{"compound": "B2 cesium chloride", "measured": "band gap = 8.3 eV", "method": "PBE0", "calculated band gap [eV]": 7.08}
{"compound": "Ge3Ni2Pt2Si", "space_group": "Pm", "system": "+1% (001) biaxial strain", "method": "MACE-MPA-0 (machine-learned potential)", "energy relative to the unstrained cell [meV/atom]": 1.780, "mean in-plane stress, positive in tension [GPa]": 1.901}
{"compound": "Ge4Pb3Si", "space_group": "P3m1", "method": "r2SCAN+SOC", "remark": "doubtful: it includes the strain energy of another functional's geometry", "formation energy [eV/atom]": 0.25}
{"compound": "Zn2NCl", "space_group": "P3m1", "system": "+1% biaxial strain in the (0001) plane", "method": "SevenNet-0+D3(BJ) (machine-learned potential)", "energy relative to the unstrained cell [meV/atom]": 2.025, "mean in-plane stress, positive in tension [GPa]": 1.874}
{"compound": "TaNbSe8", "space_group": "P422", "system": "+2.4% biaxial strain in the (001) plane, other dimensions held", "method": "DFT-PBEsol", "density of states within about 0.2 eV of the Fermi level [states/eV per atom]": 0.266, "energy relative to the unstrained cell [meV/atom]": 10.32, "mean in-plane stress, positive in tension [GPa]": 2.991}
{"compound": "tetragonal As2BaNi2", "space_group": "I4/mmm", "system": "external pressure of 4 GPa", "measured": "As2BaNi2 (I4/mmm) at ambient pressure: a = 4.144, c = 11.633 Å (powder XRD)", "method": "DFT-PBEsol", "lattice constant a [Å]": 4.045, "lattice constant c [Å]": 11.31, "density [g/cm³]": 7.263, "mean distance to the nearest neighbour [Å]": 2.519, "shortest distance from Ba to its first shell of neighbours [Å]": 3.324, "longest distance from Ba to its first shell of neighbours [Å]": 3.476}
{"compound": "MnPtF6", "space_group": "R-3", "method": "DFT-PBE", "remark": "not the ground state", "shear modulus (Hill average) [GPa]": 21.27, "Young's modulus (Hill average) [GPa]": 49.06, "elastic constant C11 [GPa]": 46.24, "elastic constant C12 [GPa]": -4.70, "elastic constant C13 [GPa]": 23.20, "elastic constant C33 [GPa]": 63.44}
{"compound": "GePb2Sn", "space_group": "P3m1", "method": "DFT-PBE", "remark": "without LO-TO splitting", "highest zone-center phonon frequency [cm-1]": 212}
{"compound": "C4HfNbSi2", "space_group": "P3m1", "method": "optB88-vdW", "density of states within about 0.4 eV of the Fermi level [states/eV per atom]": 0.273}
{"compound": "rock-salt sodium iodide", "measured": "bulk modulus = 15.95 GPa", "method": "DFT (LDA)", "bulk modulus [GPa]": 21}
{"compound": "AsGa4P2Sb", "space_group": "Pmm2", "method": "DFT-PBEsol", "remark": "doubtful", "hole mass (harmonic mean over directions) [m_e]": 0.110}
{"compound": "Co6Fe7Ni", "space_group": "P2/m", "system": "-0.5% (001) biaxial strain", "method": "MEAM (force field)", "energy relative to the unstrained cell [meV/atom]": 0.384, "mean in-plane stress, positive in tension [GPa]": -1.036}
{"compound": "Mg3O4Zn", "space_group": "P4/mmm", "method": "MACE-MPA-0 (machine-learned potential)", "volume [Å³/atom]": 9.8}
{"compound": "MoReTe4", "space_group": "P-6m2", "system": "at 1.5 GPa", "method": "PBE+D3(BJ)", "net magnetic moment [μB/atom]": 0.05}
{"compound": "AlNb6Pt", "space_group": "Pm-3", "method": "DFT-PBE", "remark": "doubtful", "density of states within about 0.2 eV of the Fermi level [states/eV per atom]": 1.432}
{"compound": "RuGe", "space_group": "Pm-3m", "system": "+2.4% uniaxial strain along [001]", "measured": "unstrained RuGe (B20 cubic, P213): band gap = 0.15 eV (ceramic, electrical resistivity)", "method": "MS2", "calculated band gap [eV]": 0.00}
{"compound": "Mg3NiP2O9", "space_group": "C2/m", "method": "PBE+U", "lattice constant a [Å]": 10.06, "lattice constant b [Å]": 8.133, "lattice constant c [Å]": 9.720, "β of the conventional cell [°]": 121.0}
{"compound": "S3Se5Sn4", "space_group": "Cm", "system": "ordered, space group Cm, 33% unlike pairs", "method": "HSEsol", "calculated band gap [eV]": 1.17}
{"compound": "Sn3Ge3N8", "space_group": "R3", "method": "PBE0", "calculated band gap [eV]": 2.68}
{"compound": "Co6Ge3MgSi3", "space_group": "P-6m2", "method": "DFT (r2SCAN)", "density of states within about 0.4 eV of the Fermi level [states/eV per atom]": 0.427}
{"compound": "MnP-type platinum silicide", "system": "external pressure of 6 GPa", "measured": "PtSi (Pnma) at ambient pressure: volume = 14.79 Å³/atom (diffraction)", "method": "DFT (r2SCAN)", "volume [Å³/atom]": 14.6}
{"compound": "InGa2P3", "space_group": "C222", "method": "DFT-PBEsol", "remark": "without LO-TO splitting", "highest zone-center phonon frequency [cm-1]": 368}
{"compound": "argutite (germanium dioxide)", "system": "external pressure of 8 GPa", "method": "DFT (LDA)", "change in volume [%]": -2.956}
{"compound": "Al2AsP", "space_group": "R3m", "system": "+1% (0001) biaxial strain", "method": "HSE06@PBE", "calculated smallest direct gap [eV]": 2.871}